{"formula": "rock-salt SrO", "sg": "Fm-3m", "case": "Ir substituting for Sr, 1 in 27", "xc": "HSE06", "calculated HOMO-LUMO energy gap ΔEHL [eV]": 1.482, "total spin magnetic moment of the cell [μB]": 1, "highest spin moment of any atom [μB]": 0.805}
{"formula": "BeGeAs2 (1 1 0)", "sg": "I-42d", "case": "slab thickness = 11.4 Å", "xc": "PBEsol", "valence band maximum below the vacuum level [eV]": 5.0}
{"formula": "Ca2CdO3", "sg": "P-3m1", "xc": "MACE-MPA-0 (machine-learned potential)", "formation energy from the elements [eV atom⁻¹]": -2.5}
{"formula": "alpha-germanium monoselenide", "sg": "Pnma", "observed": "band gap = 1.2 eV (optical)", "xc": "r2SCAN", "calculated maximum gap around the Fermi energy [eV]": 1.030, "calculated HOMO-LUMO energy gap ΔEHL [eV]": 1.030}
{"formula": "ZrNbSe2Te2", "sg": "C2/m", "xc": "rVV10", "average volume per atom [A^3/atom]": 27}
{"formula": "ordered In0.6Ga0.4As0.6Sb0.4 (0 1 0)", "sg": "Imm2", "case": "slab thickness = 8.7 Å", "xc": "HSE06", "valence band maximum below the vacuum level [eV]": 4.8}
{"formula": "HfAgZn", "sg": "P-62m", "case": "(10-10) surface, 20.1 Å film", "xc": "HSE12s", "electronic DOS in a window of about ±0.2 eV centered on the Fermi energy [states/eV per atom]": 0.599}
{"formula": "Zn3Hg4STe6", "sg": "Cm", "xc": "optPBE-vdW", "remark": "doubtful: it includes the strain energy of another functional's geometry", "formation energy from the elements [eV atom⁻¹]": -0.2}
{"formula": "Sc6Se2Te3S", "sg": "C2", "xc": "PET-OMAD-S (machine-learned potential)", "G_VRH [GPa]": 40.75, "VRH Young's modulus [GPa]": 103.3, "frequency of the highest optical mode at Γ in the computed cell [1/cm]": 370.0, "ΔE_mix vs. Immm Sc3SeS2 and Immm Sc3SeTe2 [meV/atom]": 3.447, "polycrystalline Poisson's ratio ν (Hill average)": 0.268, "longitudinal sound velocity vl (polycrystalline) [km s⁻¹]": 4.880}
{"formula": "YMn4Si2", "sg": "Cmmm", "case": "neutral antisite Si on the Mn sublattice (6-fold site), 28 atoms per supercell", "xc": "r2SCAN", "remark": "doubtful: the cells may be in different spin or electronic states, so their differences needn't come from the stated change", "mean outward relaxation of the nearest neighbours around the defect [Å]": 0.069, "largest displacement magnitude among host-lattice atoms [Å]": 0.126}
{"formula": "HfTi2VSe8", "case": "P at the Se position (next to 1 Hf and 2 Ti) in a sheet, substituted fraction x = 1/16", "xc": "r2SCAN", "vacuum work function [eV]": 5.8}
{"formula": "Cu2MnSiS4 (1 0 0)", "sg": "I-42m", "case": "slab thickness = 10.6 Å", "xc": "HISS", "calculated Eg [eV]": 1.7}
{"formula": "CaLa3Ti4O12", "sg": "Pm", "xc": "HSE06", "electronic DOS in a window of about ±0.4 eV centered on the Fermi energy [states/eV per atom]": 0.295}
{"formula": "Ir3Ni4", "sg": "I4/mmm", "case": "neutral antisite Ni on the Ir sublattice (next to 4 Ir and 8 Ni), 35 atoms per supercell", "xc": "PBEsol", "spin polarization near EF [%]": -6.84, "highest spin moment of any atom [μB]": 0.482}
{"formula": "YZrIr", "sg": "P31m", "xc": "r2SCAN", "electronic DOS in a window of about ±0.4 eV centered on the Fermi energy [states/eV per atom]": 0.880}
{"formula": "Rh5Sn (0 1 0)", "sg": "Cmmm", "case": "slab thickness = 5.8 Å", "xc": "LDA", "vacuum work function [eV]": 5.1}
{"formula": "Li3VF6", "sg": "C2/c", "case": "neutral F vacancy (site 1 of 9), 60-atom cell", "xc": "r2SCAN", "total spin magnetic moment of the cell [μB]": 13, "highest spin moment of any atom [μB]": 2.038}
{"formula": "Hf3Ge", "sg": "P1", "case": "neutral missing Hf atom (next to 3 Ge and 10 Hf), 32 atoms per supercell", "xc": "r²SCAN+SOC", "electronic DOS in a window of about ±0.4 eV centered on the Fermi energy [states/eV per atom]": 0.828}
{"formula": "CuAg3In4Te8", "sg": "Cm", "xc": "r2SCAN", "density ρ [g/cm³]": 5.820, "average nearest-neighbor distance [Å]": 2.712, "a-axis lattice constant [Å]": 12.80, "b [Å]": 9.170, "c-axis length [Å]": 9.076, "lattice parameter β (conventional cell) [°]": 90.02}
{"formula": "TiZnIn2", "sg": "P4/mmm", "case": "Au at the Zn position, substituted fraction x = 1/8", "xc": "PBEsol", "substitution energy [eV]": -0.6}
{"formula": "ordered ZnSiP0.5As1.5", "sg": "C2", "xc": "HSE06", "formation energy from the elements [eV atom⁻¹]": -0.3}
{"formula": "ordered Ni2Ge0.5Si0.5", "sg": "P4mm", "case": "neutral missing Ni atom (5-fold site), 24 atoms per supercell", "xc": "PBEsol", "electronic DOS in a window of about ±0.4 eV centered on the Fermi energy [states/eV per atom]": 0.323}
{"formula": "Sc2Co3Ga", "sg": "R-3m", "case": "Zr at the Sc position, substituted fraction x = 1/8", "xc": "PBEsol+U", "electronic DOS in a window of about ±0.4 eV centered on the Fermi energy [states/eV per atom]": 1.222}
{"formula": "Ni3AuSn6", "sg": "R-3m", "xc": "MACE-MPA-0 (machine-learned potential)", "remark": "without LO-TO splitting", "top zone-centre optical mode [1/cm]": 184}
{"formula": "Y2CoZn (1 1 0)", "sg": "Fm-3m", "case": "slab thickness = 12.0 Å", "xc": "r2SCAN", "average nearest-neighbor distance [Å]": 2.828, "distance between the top and bottom atomic planes of the slab [Å]": 9.849, "closest atom–atom distance [Å]": 2.635}
{"formula": "ordered GeS0.375Te0.625", "sg": "Pm", "case": "neutral antisite Ge on the S sublattice (site 1 of 3), 32-site supercell, all Δμ = 0 relative to the elemental phases", "xc": "PBEsol", "energy of formation [eV]": 1.4}
{"formula": "MgSn3O4", "sg": "C2/m", "xc": "HSEsol", "calculated Eg [eV]": 1.7}
{"formula": "Ni10Sn3", "sg": "P6_3/m", "xc": "r2SCAN", "electronic DOS in a window of about ±0.4 eV centered on the Fermi energy [states/eV per atom]": 1.117}
{"formula": "CdOsF6", "sg": "R-3", "xc": "PBEsol", "remark": "doubtful: differences from other cells or methods may come from unequal k-meshes, smearings or other settings", "highest spin moment of any atom [μB]": 1.152}
{"formula": "ordered GaSe0.25S0.75", "sg": "P-6m2", "case": "Al at the Ga position (site 3 of 4), substituted fraction x = 1/32", "xc": "PET-OMat-S+D3(BJ) (machine-learned potential)", "substitution energy [eV]": -0.5}
{"formula": "Co8N (1 1 1)", "sg": "Fm-3m", "case": "slab thickness = 8.2 Å", "xc": "HSE06", "remark": "doubtful: the cells may be in different spin or electronic states, so their differences needn't come from the stated change", "magnetic moment per atom [μ_B/atom]": 1.7}
{"formula": "AgTeF6", "sg": "P-31c", "case": "Se at the Te position, substituted fraction x = 1/4", "xc": "MS0", "electronic DOS in a window of about ±0.4 eV centered on the Fermi energy [states/eV per atom]": 0.190}